DFT results

At the DFT-PBEsol level, S incorporated on the F sublattice (site 2 of 5) in K₂HTiF₇ in P2₁/m, no. 11 (sublattice concentration 1/28) (remark: doubtful) shows a calculated widest band gap in the vicinity of the Fermi level of 1.983 eV. At the DD-RSH-CAM level, a neutral vacant Sr site in strontium cadmium oxide (Sr₂CdO₃) in Immm, no. 71 (30-site supercell) shows a calculated widest band gap in the vicinity of the Fermi level of 1.889 eV, a calculated energy gap between occupied and unoccupied states of 1.713 eV, a total spin moment per cell of 2 μB and a largest single-site spin moment (m_max) of 0.712 μB. According to DFT-HSE06, In substituting for Ge in thortveitite-type Sc2Ge2O7 in C2/m (1 in 6) has a calculated widest band gap in the vicinity of the Fermi level of 3.264 eV, a calculated energy gap between occupied and unoccupied states of 2.553 eV, a total spin moment per cell of 1 μB and a largest single-site spin moment (m_max) of 0.728 μB. At the DFT-HSE06 level, tetradymite-type Bi₂Se₂Te shows a calculated widest band gap in the vicinity of the Fermi level of 1.225 eV and a calculated energy gap between occupied and unoccupied states of 1.225 eV. Experimentally, Bi2Se2Te (alloy, R-3m) has a band gap of 0.25 eV (ARPES at 10-80 K). According to DFT-PBEsol, a neutral vacant Ga site (site 5 of 5) in Ga₅P₄Sb in Cm, no. 8 (30-site supercell) has a calculated widest band gap in the vicinity of the Fermi level of 0.758 eV and a calculated energy gap between occupied and unoccupied states of 0.000 eV. According to mBEEF, a neutral vacant O site (next to 3 Mg and 1 Sn) in magnesium zinc tin oxide (Mg₃ZnSn₂O₈) in Imm2, no. 44 (28-site supercell) has a calculated widest band gap in the vicinity of the Fermi level of 1.957 eV and a calculated energy gap between occupied and unoccupied states of 1.957 eV. At the CAM-B3LYP level, Se incorporated on the S sublattice (site 4 of 5) in Ga₈Te₃S₅ in P1, no. 1 (sublattice concentration 1/10) shows a calculated widest band gap in the vicinity of the Fermi level of 3.609 eV and a calculated energy gap between occupied and unoccupied states of 3.609 eV. According to CAM-B3LYP+SOC, a neutral vacant Te site (site 1 of 5) in Sn₂Ge₅Se₂Te₅ in Cm, no. 8 (42-site supercell) has a calculated widest band gap in the vicinity of the Fermi level of 2.631 eV and a calculated energy gap between occupied and unoccupied states of 2.631 eV. According to B1WC, 24R-SiC has a calculated widest band gap in the vicinity of the Fermi level of 2.686 eV and a calculated energy gap between occupied and unoccupied states of 2.686 eV. Experimentally, it has a band gap of 2.73 eV (24R). At the revPBE0 level, As substituting for S (next to 4 Zn) in MgZn2S3 in I-4m2 (3.7% As) shows a calculated widest band gap in the vicinity of the Fermi level of 1.963 eV, a calculated energy gap between occupied and unoccupied states of 1.380 eV, a total spin moment per cell of 1 μB and a largest single-site spin moment (m_max) of 0.312 μB. According to DFT-r2SCAN, S substituting for P in CuAl3P2Se2 in P-4m2 (1 in 8) has a calculated widest band gap in the vicinity of the Fermi level of 0.937 eV and a calculated energy gap between occupied and unoccupied states of 0.000 eV. According to RS-DDH, neutral H at an interstitial site in lithium strontium chromium fluoride (LiSrCrF₆) in P312, no. 149 (27-site supercell) (remark: doubtful) has a calculated widest band gap in the vicinity of the Fermi level of 5.722 eV.